Simulation summary

With GGA-PBE, we obtain for Co4Cu5Si3 (P-43m) a formation energy from the elements of 0.2 eV atom⁻¹.
Calculations on ZrSSe (R3m) with PET-MAD-S 1.6 (machine-learned potential) (remark: doubtful: it includes the strain energy of another functional's geometry) yield a formation energy from the elements of -1.5 eV atom⁻¹.
With PBE+D2, we obtain for δ′-niobium nitride (remark: doubtful: it includes the strain energy of another functional's geometry) a formation energy from the elements of -1.3 eV atom⁻¹. As measured, NbN (phase not stated) has a formation enthalpy of -236.4 kJ/mol (298.15 K).
With GGA-PBEsol, we obtain for Ga4AlIn3P8 (Pm) a formation energy from the elements of -0.3 eV atom⁻¹.
With PET-MAD-S 1.6 (machine-learned potential), we obtain for Cs3Bi2AsF18 (P-3) a formation energy from the elements of -2.5 eV atom⁻¹.
With MACE-MPA-0 (machine-learned potential), we obtain for BaSrZrSnO6 (I-4) a formation energy from the elements of -2.9 eV atom⁻¹.
With GGA-PBEsol, we obtain for CoNiGeSi (P2_1) a formation energy from the elements of -0.4 eV atom⁻¹.
Calculations on Mo2SSe3 (Pmn21) with PBE+D3(BJ) yield a formation energy from the elements of -0.8 eV atom⁻¹.
Calculations on TiCu (Amm2) with SevenNet-0 (machine-learned potential) yield a formation energy from the elements of -0.1 eV atom⁻¹. Experimentally, TiCu (P4/nmm) has a formation enthalpy of -22.25 kJ/mol, or -0.1153 eV/atom (calorimetry).
Calculations on a freestanding sheet of NiSnBr6 (R3) (layer count 1) with PW91 (remark: doubtful: it includes the strain energy of another functional's geometry) yield a formation energy from the elements of -0.7 eV atom⁻¹.
Calculations on fluorite-type PtAl2 (Fm-3m) with GGA-PBE (remark: doubtful: it includes the strain energy of another functional's geometry) yield a formation energy from the elements of -0.9 eV atom⁻¹. In experiments on PtAl2 (Fm-3m), the formation enthalpy is -252 kJ/mol (quoted from the de Boer and Pretorius compilations).
Calculations on Al2B2PN3 (Imm2) with PET-OMat-S (machine-learned potential) (remark: doubtful: it includes the strain energy of another functional's geometry) yield a formation energy from the elements of -0.7 eV atom⁻¹.
With GGA-PBEsol, we obtain for rock-salt ZrN (Fm-3m) a formation energy from the elements of -1.9 eV atom⁻¹. As measured, ZrN (Fm-3m) has a formation enthalpy of -368.4 kJ/mol, or -1.909 eV/atom (298 K).
With PBE+D3(BJ), we obtain for a freestanding sheet of Sb2SSeTe (R3m) (layer count 1) a formation energy from the elements of -0.2 eV atom⁻¹.
With GGA-PBE, we obtain for orthorhombic platinum silicide (Pnma) (remark: doubtful: it includes the strain energy of another functional's geometry) a formation energy from the elements of -0.7 eV atom⁻¹. In the lab, it shows a formation enthalpy of -120 kJ/mol (298.15 K).
With GGA-PBE, we obtain for PtNiSi2 (Pmn2_1) a formation energy from the elements of -0.6 eV atom⁻¹.
With WC, we obtain for thortveitite-type manganese(II) pyrophosphate (remark: not the ground state; doubtful: it includes the strain energy of another functional's geometry) a formation energy from the elements of -2.1 eV atom⁻¹.
Calculations on a sheet of ZrSe3 (P21/m) (1 layer) with PBE+D3(BJ) yield a formation energy from the elements of -1.0 eV atom⁻¹.
With r²SCAN, we obtain for Na4ZnHg3As4 (I-42m) a formation energy from the elements of -0.3 eV atom⁻¹.
Calculations on a sheet of Bi3Sb3Se5S4 with SevenNet-0 (machine-learned potential) yield a formation energy from the elements of -0.3 eV atom⁻¹.
With GGA-PBEsol, we obtain for W2MoS6O3 (Cmmm) a formation energy from the elements of -0.7 eV atom⁻¹.
Calculations on YAgPb (P-62m) with DFT-LDA (remark: doubtful: it includes the strain energy of another functional's geometry) yield a formation energy from the elements of -0.5 eV atom⁻¹.
Calculations on ordered NiGe0.5Si0.5 (Pmm2) with PET-OMat-S (machine-learned potential) yield a formation energy from the elements of -0.3 eV atom⁻¹.
With AM05, we obtain for Cs2GaBSe6 (P21) a formation energy from the elements of -0.7 eV atom⁻¹.